{"formula": "cubic MnO", "sg": "Pm-3n, cubic", "xc": "r²SCAN+U", "atomic volume [Å³/atom]": 16, "expt.": "MnO (Fm-3m): volume 10.98 Å³/atom (diffraction)"}
{"formula": "Ruddlesden-Popper Ba2ZrO4", "sg": "I4/mmm", "xc": "DFT (r2SCAN)", "atomic volume [Å³/atom]": 17, "expt.": "volume 17.16 Å³/atom (diffraction)"}